SevenNet-0 (machine-learned potential) run on anhydrite (CaSO4) (space group Cmcm, #63) finished: atomic volume = 13 Å³ per atom; vs experiment: volume = 12.73 Å³/atom (diffraction)
PBE run on CuPt-ordered InP0.5As0.5 finished: atomic volume = 28 Å³ per atom
PBEsol run on trigonal CaLa2Zr (space group P-3m1, #164) finished: atomic volume = 32 Å³ per atom
PBE+D3(BJ) run on TaNBr (space group P3m1), at 4.5 GPa finished: atomic volume = 16 Å³ per atom
r2SCAN run on Heusler MnFe2Si (remark: not the ground state; doubtful) finished: atomic volume = 11 Å³ per atom; vs experiment: volume = 10.92 Å³/atom (diffraction)
LDA run on orthorhombic ordered Ge0.5Si0.5O2 (space group Cmmm, #65) finished: atomic volume = 8 Å³ per atom
PBEsol run on monoclinic ordered Zr0.2Ti0.8N (space group C2/m, #12), -3% uniaxial deformation along [010] finished: atomic volume = 10 Å³ per atom
PBE run on orthorhombic TiMo2 (space group Fmmm, #69), -1% uniaxial deformation along [010] finished: atomic volume = 16 Å³ per atom
MACE-MPA-0 (machine-learned potential) run on NbHfO4 (space group Cmmm) finished: atomic volume = 13 Å³ per atom
PET-OMat-S (machine-learned potential) run on monoclinic InGa2Al3P6 (space group Pm, #6), +0.5% (010) biaxial strain finished: atomic volume = 22 Å³ per atom
PBEsol run on ThGeO4 (space group I41/a), +1.5% biaxial strain in the (001) plane finished: atomic volume = 13 Å³ per atom; vs experiment: unstrained ThGeO4 (I41/amd): volume = 14.24 Å³/atom (diffraction)
PBE run on rhombohedral NbW (space group R-3m, #166) finished: atomic volume = 17 Å³ per atom
r2SCAN run on orthorhombic ordered Zr0.75Ti0.25O2 (space group Amm2, #38), under 8 GPa pressure finished: atomic volume = 11 Å³ per atom
r2SCAN run on AgIn (space group P4/mmm), +1% biaxial strain in the (110) plane finished: atomic volume = 21 Å³ per atom
WC run on B2 TiRh (space group Pm-3m) finished: atomic volume = 15 Å³ per atom; vs experiment: TiRh (P4/mmm): volume = 14.95 Å³/atom (diffraction)
PBEsol run on trigonal MgCd2S2Se (space group P3m1, #156) finished: atomic volume = 25 Å³ per atom
PBEsol run on tetragonal TaNiAl2 (space group I4/mmm, #139), under 3 GPa pressure finished: atomic volume = 14 Å³ per atom
MEAM (force field) run on B2 NiAl (space group Pm-3m, #221) finished: atomic volume = 12 Å³ per atom; vs experiment: volume = 11.96 Å³/atom (diffraction)
r2SCAN+D3(BJ) run on Hf2ZrTiO8 (space group I-4), +2.4% biaxial strain in the (100) plane finished: atomic volume = 11 Å³ per atom
SevenNet-0 (machine-learned potential) run on hexagonal GaAlNP (space group P-6m2, #187) finished: atomic volume = 15 Å³ per atom
PBEsol run on Pt3Ga7 (space group Im-3m) finished: atomic volume = 17 Å³ per atom
LDA run on BaCa2Ti3O9 (space group Cmmm) finished: atomic volume = 11 Å³ per atom
GFN1-xTB (tight binding) run on trigonal WMo3SSe7 (space group P3m1, #156) (remark: doubtful: it relaxed to a cell whose proportions differ from the given one's by over 8%) finished: atomic volume = 19 Å³ per atom
LDA run on monoclinic CuInSn (space group Cm, #8) finished: atomic volume = 20 Å³ per atom